Computed values

Within DFT-PBEsol, hexagonal close-packed titanium ((0001) biaxial strain, ε = +0.8%) is found to have an electronic DOS in a window of about ±0.2 eV centered on the Fermi energy of 1.068 states/eV per atom, a mean carrier speed at the Fermi energy of 2.747 10⁵ m/s, a directionally averaged bare plasma frequency of 3.961 eV, a Drude plasma frequency for light polarized in the basal plane of 3.975 eV, a free-carrier plasma energy in the c direction of 3.932 eV and a ⟨ρλ⟩ (orientational average) of 11.33 10⁻¹⁶ Ω m². As measured, unstrained Ti (P63/mmc) has a plasma energy of 2.52 eV (Drude fit by eye to infrared optical constants).

Within DFT-PBEsol, ScAl2N3 [P3m1] (ε_[0001] = +3%, uniaxial) is found to have an effective mass of electrons of 1.31 m₀.

Within PW91, hcp Cd [P63/mmc] (remark: doubtful: the k-mesh, or the interpolation on it, may be too coarse) is found to have a ρλ figure of merit for basal-plane transport of 11.27 10⁻¹⁶ Ω m² and a c-axis resistivity–mean free path product of 9.185 10⁻¹⁶ Ω m².

3C-silicon carbide [F-43m] (ε_[110] = +2.4%, uniaxial) was studied in DFT-PBEsol, where its lowest ω_opt(Γ) (< 0 if imaginary) equals 760.0 cm^-1.

Within DFT-r2SCAN, TiRu3Al2 [P-3m1] is found to have a lowest ω_opt(Γ) (< 0 if imaginary) of 180.8 cm^-1.

Within DFT-PBEsol, wurtzite magnesium telluride is found to have a calculated minimum direct energy gap of 2.406 eV. Measurements on MgTe (P63mc) find a band gap of 3.49 eV (β, wurtzite, direct).

NbSiAs [P4/nmm] (pressure: 2 GPa) was studied in DFT-PBEsol (remark: doubtful), where its electrical resistivity at 300 K equals 36 μΩ cm. As measured, NbSiAs (P4/nmm) at ambient pressure has a resistivity of 410 μΩ cm (300 K).

Within PET-MAD-S 1.6 (machine-learned potential), rock-salt hafnium carbide [Fm-3m] (under +1.5% shear between [001] and [110]) is found to have a lowest ω_opt(Γ) (< 0 if imaginary) of 408.9 cm^-1.